Computed values

| Formula | Space group | System | lab value | Method | Result |
|---|---|---|---|---|---|
| KHgCl3 | Pm-3m | - | - | DFT (PBE) | volumetric mass density 3.776 g/cm3; average nearest-neighbour interatomic distance 2.891 angstrom; a-axis length 5.339 angstrom; average distance from the Hg site to its 6 nearest neighbors 2.669 angstrom |
| tetragonal ordered Sc0.5Ga0.5N | I4_1/amd, #141 | - | - | DFT (PBEsol) | calculated lowest direct band-gap energy E_dir 1.451 eV |
| cubic ordered Rb0.5Li0.5TaO3 | Fm-3m, #225 | at 2.5 GPa | - | SevenNet-0+D3(BJ) (machine-learned potential) | atomic volume 12.6 Å³/atom |
| cubic PtTl4 | Im-3m, #229 | - | - | DFT (PBEsol) | atomic volume 28.1 Å³/atom |
| rutile-type O2Si | - | - | optical gap = 8.75 eV (single crystal, 290 K, optical absorption threshold) | r2SCAN meta-GGA | calculated lowest direct band-gap energy E_dir 6.307 eV |
| monoclinic Cu2O2Pb | C2/c, #15 | -0.75% biaxial strain in the (010) plane | - | DFT-LDA | electron effective mass m* 0.38 m_e |
| orthorhombic Ag2AuBi2 | Cmce, #64 | +2.4% biaxial strain in the (100) plane | - | DFT (PBEsol) | strain energy 7.782 meV/atom; average in-plane stress (tensile positive) 1.680 GPa |
| As2Te3 | - | sheet, +1.2% biaxial strain in its plane | - | HSE06@PBE | VBM depth below vacuum 5.05 eV |
| trigonal MoReTe4 | P-3m1, #164 | - | - | PBE+D3(BJ) | N(E) within ~0.4 eV of EF 0.480 states/eV per atom; near-EF spin polarization 19.83 %; maximum spin magnetic moment on a single atom 0.510 μ_B |
| rhombohedral ordered Ga0.5Al0.5P | R3m, #160 | - | - | DFT (PBEsol) | wavenumber of the lowest-lying optical phonon at the Brillouin zone centre (negative if imaginary) 89.83 cm-1 |
| orthorhombic InN6Sc5 | Cmmm, #65 | +2% biaxial strain in the (100) plane | - | DFT (PBEsol) | calculated band gap 0.33 eV |
| tetragonal HgPbSe2 | P-4m2, #115 | - | - | DFT-LDA | formation energy -0.16 eV atom⁻¹ |
| tetragonal CoNi | P4/mmm, #123 | +1.5% biaxial strain in the (001) plane | unstrained CoNi (alloy, Fm-3m): ordered moment = 1.8 μB (for Co, neutron diffuse scattering) | DFT-LDA | N(E) within ~0.2 eV of EF 1.223 states/eV per atom; near-EF spin polarization -70.86 %; maximum spin magnetic moment on a single atom 1.599 μ_B |
| 1T-Se2Ti | P-3m1, #164 | -0.8% biaxial strain in the (0001) plane | - | r²SCAN+rVV10 | N(E) within ~0.2 eV of EF 0.205 states/eV per atom; mean carrier speed at the Fermi energy 3.680 10⁵ m/s; strain energy 1.528 meV/atom; average in-plane stress (tensile positive) -1.216 GPa |
| tetragonal FeMnNi9Pt | P4mm, #99 | - | - | DFT (PBEsol) | a-axis length 3.535 angstrom; lattice parameter c 10.61 angstrom; volumetric mass density 10.45 g/cm3; average nearest-neighbour interatomic distance 2.471 angstrom |
| orthorhombic ordered Cd0.2Hg0.8S0.2Se0.8 | Imm2, #44 | - | - | mBJ | hole effective mass (harmonic mean over directions) 0.144 m_e |